First-principles data

r2SCAN meta-GGA predicts that Sb substituting for Se in Hg4Te3Se (P-43m) (1 in 4) has a lattice parameter a of 6.495 Å, a mean dopant-site bond length (CN = 4) of 2.728 Å and a volume change per atom of 0.558 %.

r2SCAN meta-GGA predicts that Hf_{Nb} in orthorhombic NbMoN2 (Pmm2) (substitution level 1/8) has a lattice parameter a of 2.855 Å, a unit-cell parameter b of 2.916 Å, a unit-cell parameter c of 5.045 Å, a mean dopant-site bond length (CN = 6) of 2.232 Å and a volume change per atom of 0.504 %.

DFT (PBE) gives Si_{B} in rhombohedral CaB2PtO6 (R-3) (12.5% Si substitution) a lattice parameter a of 4.880 Å, a unit-cell parameter c of 16.25 Å, a mean dopant-site bond length (CN = 3) of 1.679 Å and a volume change per atom of 1.815 %.

DFT (PBE) predicts that B_{C} (site 2 of 4) in rhombohedral NbSi2C3 (R3) (substitution level 1/12) has a lattice parameter a of 5.540 Å, a unit-cell parameter c of 16.10 Å, a mean dopant-site bond length (CN = 4) of 2.047 Å and a volume change per atom of 1.280 %.

DFT (PBEsol) predicts that Bi substituting for Ge (site 1 of 3) in SnSi2Ge3 (P3m1) (1 in 12) has a lattice parameter a of 4.101 Å, a unit-cell parameter c of 10.05 Å, a mean dopant-site bond length (CN = 4) of 2.722 Å and a volume change per atom of 3.075 %.

DFT (PBEsol) predicts that B3 BeTe has a lattice parameter a of 5.607 Å, a crystallographic density D_x of 5.147 g/cm3, a mean NN distance of 2.428 Å and a separation of the closest pair of atoms of 2.428 Å. As measured, it has a = 5.626 Å (sphalerite, 298 K) and a density of 5.09 g/cm³ (zincblende, calculated density).

r2SCAN meta-GGA gives Ni_{V} in orthorhombic VWN2 (Imm2) (substitution level 1/8) a lattice parameter a of 2.815 Å, a unit-cell parameter b of 5.486 Å, a unit-cell parameter c of 4.861 Å, a mean dopant-site bond length (CN = 6) of 2.227 Å and a volume change per atom of 0.185 %.

r2SCAN meta-GGA gives Ga_{Sn} (site 1 of 3) in orthorhombic Sn3Si5 (Pmm2) (substitution level 1/12) a lattice parameter a of 4.044 Å, a unit-cell parameter b of 4.128 Å, a unit-cell parameter c of 11.87 Å, a mean dopant-site bond length (CN = 4) of 2.422 Å and a volume change per atom of -1.507 %.

DFT (PBE) gives HfTi3O8 (C222) a lattice parameter a of 5.441 Å, a unit-cell parameter b of 9.978 Å, a unit-cell parameter c of 5.446 Å, a crystallographic density D_x of 5.055 g/cm3, a mean NN distance of 1.955 Å and an average distance from Ti to its 6 nearest neighbors of 1.978 Å.

DFT (PBE) gives rhombohedral GeSi3 (R-3) a lattice parameter a of 9.572 Å and a unit-cell parameter c of 5.836 Å.

DFT (PBE) gives tetragonal BNbO4 (I41/amd) a lattice parameter a of 6.283 Å and a unit-cell parameter c of 5.510 Å. As measured, it has a = 6.214, c = 5.476 Å (diffraction).

r2SCAN meta-GGA predicts that Li_{Pd} in MgCu2-type BaPd2 (substitution level 1/16) has a lattice parameter a of 8.030 Å, a mean dopant-site bond length (CN = 6) of 2.792 Å and a volume change per atom of 0.404 %.

DFT (PBE) predicts that Te_{As} (site 4 of 4) in monoclinic In2Al3As4Sb (Cm) (substitution level 1/12) has a lattice parameter a of 7.453 Å, a unit-cell parameter b of 4.301 Å, a unit-cell parameter c of 17.55 Å, a mean dopant-site bond length (CN = 4) of 2.795 Å and a volume change per atom of 2.643 %.

r2SCAN meta-GGA gives Be4Te3Se (P-43m) a lattice parameter a of 5.543 Å.

DFT (PBEsol) gives orthorhombic InAl2P3 (Imm2) a lattice parameter a of 3.960 Å, a unit-cell parameter b of 11.87 Å and a unit-cell parameter c of 5.600 Å.

DFT (PBEsol) predicts that orthorhombic AlGaPAs (Fmm2) has a lattice parameter a of 7.863 Å, a unit-cell parameter b of 7.865 Å and a unit-cell parameter c of 22.25 Å.